Calculated properties

At the PET-OMat-S (machine-learned potential) level, Mg2LaZn3 (space group #191) shows a lowest ω_opt(Γ) (< 0 if imaginary) of 42.35 cm-1.
According to HSE06, BaMgPH (space group #186) ((0001)-plane biaxial strain: -3%, cell clamped out of plane) has a calculated direct band gap of 2.245 eV, an E_strain of 16.72 meV/atom and an average in-plane stress (σxx + σyy)/2 (tensile > 0) of -4.155 GPa.
At the PET-OMat-S (machine-learned potential) level, SrBaSi (space group #131) shows a bulk modulus of 24 GPa.
At the optB86b-vdW level, CsRb3AuBr3 (space group #38) (remark: doubtful: it includes the strain energy of another functional's geometry) shows a ΔH_mix relative to Cs4AuBr3 (Cmmm) and Rb4AuBr3 (Cmmm) of 3.112 meV/atom.
At the LAK level, Sc2ZnGa (space group #225) shows a density of states N(E) averaged over approximately EF ± 0.2 eV of 0.595 states/eV per atom and a mean carrier speed at the Fermi energy of 3.757 10⁵ m/s.
At the PBEsol level, MgCdSi2P4 (space group #82) shows an electron band mass of 0.41 m₀.
According to r2SCAN, B2 AuMg has a formation energy per atom of -0.61 eV per atom.
According to HSE06, BaZrS3 (space group #12) has a calculated electronic band gap of 1.03 eV. Experiment gives BaZrS3 (distorted perovskite, Pnma) a band gap of 1.85 eV (ceramic, optical measurement).